First-principles data

- Pt6GaAl in Fm-3m: r2SCAN volume per atom 14.8 Å3/atom
- spinel CuCr2Te4: r2SCAN density ρ 6.40 g/cm^3, decomposition energy (negative if stable) -32 meV/atom, cohesive energy per atom 3.25 eV atom⁻¹, DOS(E_F) 0.34 per eV per atom; vs measured: density 6.67 g/cm³ (spinel)
- Sr2Nb2O7 in Ima2, No. 46: r2SCAN volume per atom 13.9 Å3/atom; vs measured: Sr2Nb2O7 (Cmc21): volume 13.58 Å³/atom (diffraction)
- MoTc2Ge in P42/mmc, (102) surface: r2SCAN surface energy 2.00 J/m²
- MgNiP2O7 in Cc, No. 9: r2SCAN+U volume per atom 10.8 Å3/atom
- Sr4CrV3O12 in Cmmm, No. 65: r2SCAN+U shear modulus 116 GPa, Young's modulus of elasticity 288 GPa
- Zn9Ga4Te11 in Pm, No. 6: r2SCAN+rVV10 compression modulus 50 GPa
- Tl2Cd3Te4 in Ibam, No. 72: r2SCAN net spin moment 0.00 μB/atom
- orthorhombic Y2W3O12 in Pbcn, (100) surface: r2SCAN surface energy 0.40 J/m²
- 4H-AlN in P6_3mc, No. 186, (11-20)-oriented surface: r2SCAN+rVV10 ionization potential 5.86 eV
- LiZr2RhIrCuSn2 in P3m1, No. 156: r2SCAN+rVV10 (remark: without scattering by electrons; metallic, and in good metals electrons carry most of the heat; the lattice part leaves out scattering by electrons, so may be too high) lattice thermal conductivity κ_a at 300 K from r2SCAN BTE calculations 2.06 W/m-K, κ_L along b at 300 K (r2SCAN, phonon BTE) 2.06 W/m-K, κ_ph ∥ c (300 K, BTE, r2SCAN) 1.81 W/m-K, κ_L (avg., isotopically pure, 300 K, r2SCAN-BTE) 1.99 W/m-K, highest principal lattice thermal conductivity (LTC) at 300 K from an r2SCAN phonon BTE calculation 2.06 W/m-K
- Sr2MgTeO6 in R-3, No. 148: r2SCAN, averaged at 300 K, over all directions average hole effective mass 2.04 mₑ
- Ga3P3N8 in P-1: r2SCAN net spin moment 0.00 μB/atom
- Ni2PdSn4 in C2/m, No. 12, spin-orbit: if heavy: the Boltzmann equation for a metal (r2SCAN, scaled by Ziman's formula, with PBEsol's spin-orbit correction) Ziman resistivity ρ_e-ph at T = 77 K (r²SCAN plus SOC correction, if any) 2.69 micro-ohm cm
- Ta2O3F3 in I213: r2SCAN density ρ 6.24 g/cm^3, decomposition energy (negative if stable) 29 meV/atom, cohesive energy per atom 6.61 eV atom⁻¹, DOS(E_F) 0.25 per eV per atom
- Mg2MnAu3Sb3 in Imm2, No. 44, temperature: 300: Boltzmann equation in PET-OMat, on a structure that the potential relaxed and DFT didn't (remark: without scattering by electrons or spins; metallic, and in good metals electrons carry most of the heat; the lattice part leaves out scattering by electrons, so may be too high) lattice thermal conductivity κ_b at 300 K from BTE calculations with an ML potential 1.93 W/m-K, c-axis κ_lat at 300 K from Boltzmann transport with a machine-learned force field 2.28 W/m-K